Simulation summary

Compound & Space group & System & Functional & Remark & Result & lab value \\
\hline
Al$_2$PAs(11-20) surface & R3m & film 17.7 angstroms in thickness & DFT-PBEsol & - & CBM depth below vacuum 4.6 eV & - \\
Mo$_4$S$_2$SeTe$_5$ & Pm & point defect v$_{\mathrm{Te}}$[0] (site 4 of 5), vs. pure elements, 24 atoms/cell & DFT (LDA) & doubtful: it includes the strain energy of another functional's geometry & formation energy E$_f$ 2.8 eV & - \\
Ga$_5$AlPAs$_5$ & Pm & point defect Fe$_{\mathrm{Ga}}$ (site 1 of 5), 1 in every 10 substituted & DFT-PBE & doubtful: the moment doesn't fit the electron count, so bands are partly filled on this k-mesh & cell spin magnetic moment 3.147 Bohr magnetons; largest atomic spin magnetic moment 2.706 Bohr magnetons & - \\
YCu & Pm-3m & - & DFT-PBEsol & - & DOS within ~0.2 eV of E$_F$ 0.599 states/eV per atom; ⟨v$_F$⟩ 5.696 10⁵ m/s & - \\
L10 NiPt & P4/mmm & (110) surface, 9.5 Å film & WC & doubtful: it includes the strain energy of another functional's geometry & E$_{surf}$ 2.6 J/m² & - \\
Ba3ZrRu2O9 & P63/mmc & - & SCAN & - & DOS within ~0.4 eV of E$_F$ 0.424 states/eV per atom & - \\
zinc-blende ZnO(110) surface & - & film 8.0 angstroms in thickness & HSE06@PBE & - & computed VBM–CBM gap 2.9 eV & bulk ZnO (zinc blende, F-43m): band gap 3.27 eV \\
K$_5$NaAu$_2$O$_2$ & I4/mmm & - & DFT-PBEsol & - & formation enthalpy -0.7 eV per atom & - \\
In2GaAlSb4 & P3m1 & - & PBE+D4 & doubtful & DOS within ~0.4 eV of E$_F$ 0.046 states/eV per atom & - \\
CaCu5-type LaCu$_5$ & - & - & DFT (r2SCAN) & - & a-axis length 5.146 angstrom; c-axis lattice parameter 4.074 angstrom & a = 5.169 Å (CaCu5 type) \\
Cd$_4$HgTe$_5$(100) surface & I-4 & film 10.3 angstroms in thickness & DFT-PBEsol & - & CBM depth below vacuum 4.2 eV & - \\
WPt(101) surface & P4/mmm & film 11.4 angstroms in thickness & optB88-vdW & - & vacuum work function 5.5 eV & - \\
Si$_2$CGe(110) surface & I-42d & film 5.3 angstroms in thickness & DFT (r2SCAN) & - & vacuum work function 4.9 eV & - \\
Zr$_2$Ga(100) surface & I4/mcm & film 13.2 angstroms in thickness & DFT-PBEsol & - & computed VBM–CBM gap 0.0 eV & bulk Zr2Ga (C16, I4/mcm): band gap 0 eV (a metal, no gap) \\
Si$_2$GeO$_6$ & C222 & - & DFT-PBEsol & - & computed VBM–CBM gap 4.6 eV & - \\
TaVC(11-20) surface & P3m1 & film 4.5 angstroms in thickness & DFT (r2SCAN) & - & vacuum work function 3.7 eV & - \\
H$_2$Al$_2$SO$_3$ & - & 2D sheet & DFT-PBE & doubtful: the cell and its end members may not have kept one structure & alloy formation energy referenced to the corresponding HAlO$_2$ and HAlS$_2$ sheets 24.92 meV/atom & - \\
Bi$_2$O$_2$Te & I4/mmm & - & PBE+D3(BJ) & - & DOS within ~0.2 eV of E$_F$ 0.051 states/eV per atom & - \\
Ag$_3$In$_2$ & R-3m & - & DFT (LDA) & - & DOS within ~0.4 eV of E$_F$ 0.284 states/eV per atom & - \\
Hg$_2$P$_3$Cl(001) surface & C2/c & film 11.2 angstroms in thickness & DFT-PBEsol & - & CBM depth below vacuum 4.8 eV & - \\
RhCo(11-20) surface & P-6m2 & film 5.3 angstroms in thickness & DFT-PBE & - & E$_{surf}$ 2.3 J/m² & - \\
SnS$_2$ & Fd-3m & - & DFT-PBEsol & - & formation enthalpy -0.4 eV per atom & SnS2 (P-3m1): formation enthalpy -153.6 kJ/mol (298 K) \\
Mg$_4$ZnO$_5$(100) surface & C2/m & film 4.3 angstroms in thickness & DFT (r2SCAN) & - & CBM depth below vacuum 3.7 eV & - \\
CsNaK2Cl4 & Amm2 & - & HSE06@PBE & - & computed VBM–CBM gap 5.1 eV & - \\
NaLaO2 & R-3m & - & PBE+D3 & doubtful: it includes the strain energy of another functional's geometry & formation enthalpy -2.8 eV per atom & - \\
LiMnAs(100) surface & P4/nmm & film 5.7 angstroms in thickness & DFT-PBE & not the ground state & largest atomic spin magnetic moment 2.859 Bohr magnetons & - \\
Zn$_4$S$_3$Se & P3m1 & point defect v$_{\mathrm{Zn}}$[0] (site 4 of 4), 32-atom simulation cell & DFT-PBEsol & doubtful & cell spin magnetic moment 0.184 Bohr magnetons; largest atomic spin magnetic moment 0.030 Bohr magnetons & - \\
Ga3As2Sb & P3m1 & - & DFT-PBE & doubtful: it includes the strain energy of another functional's geometry & formation enthalpy -0.3 eV per atom & - \\
AuAl & P21/m & - & DFT-PBE & - & DOS within ~0.4 eV of E$_F$ 0.261 states/eV per atom & - \\
HfTaCN & P1 & Mo substituting for Hf (site 2 of 3), 1 in 6 & PET-OMat-S (machine-learned potential) & - & ΔE$_{sub}$ 2.0 eV & - \\
ε-TaN(10-10) surface & P-62m & film 7.4 angstroms in thickness & DFT-PBE & - & DOS within ~0.2 eV of E$_F$ 0.372 states/eV per atom & - \\
TlInS$_2$-II & R-3m & - & DFT-PBEsol & - & volume per atom 23 Å^3/atom & volume 23.39 Å³/atom (diffraction) \\